Within DFT-LDA, C14H18Au2Cl4N2 (C2/m) (+0.75% biaxial strain in the (001) plane) is found to have a calculated band gap of 1.52 eV.
Within vdW-DF, Ruddlesden-Popper ZrBa₂O₄ (I4/mmm) is found to have a calculated band gap of 3.14 eV.
Within DFT (PBEsol), Al₃Ag₅ (P3m1) is found to have a calculated band gap of 0.00 eV.
Zn₃MgS₂Te₂ (R3m) was studied in r2SCANh, where its calculated band gap equals 1.51 eV.
C₈H₆N₂O₂S₄ (P1̄) (at p = 2 GPa) was studied in r2SCAN+D3(BJ), where its calculated band gap equals 1.05 eV.
Within MGGAC, PtFeBaP₂ (F222) is found to have a calculated band gap of 0.00 eV.
Ti₂SiMoC₄ (P3m1) (-3% biaxial strain in (0001), no Poisson relaxation) was studied in HSE06 hybrid DFT, where its calculated band gap equals 0.00 eV.
When unstrained ZnP2 (P41212) is measured, the band gap is 2.21 eV (optical spectra). ZnP₂ (R3m) ((112̄0)-plane biaxial strain: -1%) was studied in HSE06 hybrid DFT, where its calculated band gap equals 0.00 eV.
Mo4SiC2P (P-6m2) was studied in DFT (PBEsol), where its calculated band gap equals 0.00 eV.
Within r2SCAN meta-GGA, Pt₄Cs₂SeS₅ (Cm) is found to have a calculated band gap of 1.36 eV.
ordered W₀.₅Mo₀.₅O₃ (R3m) was studied in vdW-DF-C09, where its calculated band gap equals 1.97 eV.
Within HSE06 hybrid DFT, Sn₂Co₄Mo₃ (P3̄m1) (shear strain of +1.12% between the [11̄00] and [0001] directions) is found to have a calculated band gap of 0.00 eV.
Mo₂PbSrO₈ (I4̄) was studied in HSE06 hybrid DFT, where its calculated band gap equals 4.38 eV.
LiRu₂Mn (R3̄m) (at p = 3 GPa) was studied in DFT (PBEsol), where its calculated band gap equals 0.00 eV.
Within HSE06 hybrid DFT, Hf₃Y₄Ge₃O₁₈ (Cm) is found to have a calculated band gap of 5.45 eV.
Within HSE06 hybrid DFT, SnOs₂Zr (Fm3̄m) is found to have a calculated band gap of 1.12 eV.